First-principles data

crystal; symmetry; case; method; remark; result; experimental value
Mg3La4Ge; P4/mmm; Cd dopant on a Mg site (14-fold site), 1 in 12; DFT-PBEsol; -; energy of substitution -0.4 eV; -
LaCuZnGa2(100) slab; I-4m2; 4.3 Å film; DFT-HSE06; -; theoretical bandgap energy 0.0 eV; -
CuCoNiO4; Imma; neutral missing Cu atom, 28-atom cell, from the pure elements; DFT-r2SCAN; doubtful: the reference from which the result counts may be unsound; formation energy E_f 1.9 eV; -
MgV4S8; F-43m; -; CAM-B3LYP; -; "theoretical largest energy gap near the Fermi level 4.134 eV; theoretical electronic gap between occupied and empty levels 4.134 eV; highest spin magnetic moment among all atomic sites 1.601 μ_B"; -
TaNiSi; Pnma; neutral Ni-on-Ta antisite, 24-atom cell; DFT (LDA); -; N(E) within ~0.4 eV of E_F 0.558 states/eV per atom; -
TiAl; R-3m; -; DFT-r2SCAN; -; enthalpy of formation -0.1 eV/atom; TiAl (P4/mmm): formation enthalpy = -80.2 kJ/mol
laurionite-type BaHOCl(010) slab; -; 4.8 Å film; DFT-r2SCAN; -; theoretical smallest valence-to-conduction band gap at the same k-point 5.278 eV; -
MoRu2Ni2(110) slab; I4mm; 3.7 Å film; DFT-PBEsol; -; theoretical bandgap energy 0.0 eV; -
Hf2PtS6; P-3m1; I dopant on a S site (site 3 of 3), 1 in 24; HSE06+D3(BJ); doubtful; "M_tot per cell 0.500 μ_B; highest spin magnetic moment among all atomic sites 0.045 μ_B"; -
LuCr4Al8; I4/mmm; -; DFT-r2SCAN; doubtful: the cells may be in different spin or electronic states, so their differences needn't come from the stated change; "N(E) within ~0.4 eV of E_F 0.532 states/eV per atom; spin polarisation near the Fermi level -12.19 %; highest spin magnetic moment among all atomic sites 1.075 μ_B"; -
Sc2PBi(11-20) slab; R3m; 5.6 Å film; MS0; doubtful: it includes the strain energy of another functional's geometry; surface energy γ 1.2 J m-2; -
GaAl4P2Sb3; Cm; Ge dopant on a Sb site (next to 2 Al and 2 Ga), 1 in 9; DFT (LDA); -; "theoretical largest energy gap near the Fermi level 0.703 eV; theoretical electronic gap between occupied and empty levels 0.000 eV"; -
MgTiPd; P4/nmm; -; HSE12s; -; N(E) within ~0.4 eV of E_F 0.493 states/eV per atom; -
GeSi5(001) slab; P2/c; 16.4 Å film, hydrogen-capped; sX-LDA; doubtful: the cell's symmetry or starting geometry may have kept it from a lower structure; EA 4.0 eV; -
Hf2Nb2Ti3C7; R-3m; B substituting for C (next to 3 Hf and 3 Nb), 14.3% B; DFT-r2SCAN; -; "lattice parameter along the a axis 3.175 angstrom; unit cell dimension c 54.34 angstrom; ⟨d⟩ from the doped site to its 6 NNs 2.315 angstrom; relative change in volume per atom 1.338 %"; -
La4InTe3; I4/mmm; neutral In self-interstitial, 32-atom cell; DFT-HSE06; -; N(E) within ~0.4 eV of E_F 0.385 states/eV per atom; -